Simulation summary

Crystal	Symmetry	Theory	Remark	Result	measured
ScAlSe3	R3m, rhombohedral	r²SCAN+rVV10	-	average volume per atom 24.4 Å³/atom	-
Rb2HgBeF6	Fm-3m	HSE06	-	computed E_gap 4.65 eV	-
FeNi	Pm-3m	r²SCAN	-	average volume per atom 11.5 Å³/atom	FeNi (P4/mmm): volume = 11.49 Å³/atom (diffraction)
Co2BiTe	P-6m2	r²SCAN	-	mass per unit volume 9.74 g/cm^3; cohesive energy E_c 3.40 eV per atom; total DOS at the Fermi energy 0.499 per eV per atom	-
Sm7Ag33In8	F-43m, cubic	r²SCAN	-	mass per unit volume 9.45 g/cm^3; ΔE vs. competing phases 30 meV atom⁻¹; total DOS at the Fermi energy 0.31 per eV per atom	-
NiCoSe2	P-3m1, trigonal	r²SCAN	-	maximum magnetic moment on an individual atom 2.23 μ_B; magnetic polarization J 0.18 T	-
KNa2Ni3O6	C2/m, monoclinic	r²SCAN+U	-	average volume per atom 10.6 Å³/atom	-
zinc-blende AlP	F-43m, cubic	HSEsol	-	computed E_gap 2.17 eV	band gap = 2.5 eV
K2Mn5Cl12	C2/m, monoclinic	r²SCAN+U+rVV10	the magnetic order is undecided	net spin moment 0.00 μB/atom	-
Zr4C3O	Pm-3m, cubic	r²SCAN	-	bulk modulus K 234 GPa	-
KGaSn2Se6	P1	r²SCAN+rVV10	-	formation enthalpy -0.70 eV per atom	-
Mn2Cl5	C2/c, monoclinic	r²SCAN+U+rVV10	the magnetic order is undecided	net spin moment 1.29 μB/atom	-
KLi2NbO4	Ama2, orthorhombic	r²SCAN	-	mass per unit volume 3.10 g/cm^3; ΔE vs. competing phases 8 meV atom⁻¹; cohesive energy E_c 5.26 eV per atom	-
Zr3Os4Si2	P-6, hexagonal	PBE	-	average volume per atom 16.3 Å³/atom	-
Ba2Hg	I4/mmm	r²SCAN	-	mass per unit volume 5.75 g/cm^3; cohesive energy E_c 1.95 eV per atom; total DOS at the Fermi energy 1.02 per eV per atom	-
SrAgAs	P-6m2, hexagonal	HSEsol	-	computed E_gap 0.00 eV	-
gamma-Li3PO4	-	r²SCAN	-	formation enthalpy -2.58 eV per atom	Li3PO4 (Pmn21): formation enthalpy = -2.715 eV/atom (powder, 298.15 K, evaluated thermochemical data)
NaClO3	P213	DD-r²SCANH	-	excess of the smallest direct bandgap over the fundamental bandgap at the DD-r2SCANH level 0.00 eV	-
CaGaAlSe4	I-4, tetragonal	HSE06	-	formation enthalpy -1.22 eV per atom	-
LiIrO3	C2/c	r²SCAN	-	formation enthalpy -1.18 eV per atom	-
Cs2V4O11	C2, monoclinic	r²SCAN+rVV10	-	mass per unit volume 4.23 g/cm^3; ΔE vs. competing phases 81 meV atom⁻¹; cohesive energy E_c 5.60 eV per atom	-
SnH4	I4/mmm	rev-vdW-DF2	-	mass per unit volume 3.51 g/cm^3; ΔE vs. competing phases 417 meV atom⁻¹	-
KIn2	Imma, orthorhombic	r²SCAN	-	bulk modulus K 25 GPa	-
Mn8Fe3Ni5	Pm-3m, cubic	r²SCAN	-	mass per unit volume 7.75 g/cm^3; cohesive energy E_c 4.04 eV per atom; total DOS at the Fermi energy 0.505 per eV per atom	-
LaCo3Si2	Imma, orthorhombic	r²SCAN	-	net spin moment 0.00 μB/atom	-
Fe(OH)2F	C2, monoclinic	HSE06	-	computed direct gap E_g^dir 4.24 eV	-
BNTe3	P321, trigonal	r²SCAN	-	net spin moment 0.00 μB/atom	-
Y4MgO4Se3	R-3m	r²SCAN	-	formation enthalpy -3.10 eV per atom	-
MgScO2Cl	P2/m, monoclinic	r²SCAN+U	-	net spin moment 0.00 μB/atom	-
Li3CrH3O	Immm, orthorhombic	r²SCAN	-	mass per unit volume 2.38 g/cm^3; ΔE vs. competing phases 56 meV atom⁻¹; cohesive energy E_c 3.12 eV per atom; total DOS at the Fermi energy 0.10 per eV per atom	-
CrAsO4	P-421m	PBE+U	-	maximum magnetic moment on an individual atom 2.40 μ_B; magnetic polarization J 0.00 T; min(E_non-FM) − E_FM -15 meV per magnetic atom	-
BaCaAuBi	P4/nmm, tetragonal	r²SCAN	-	formation enthalpy -0.98 eV per atom	-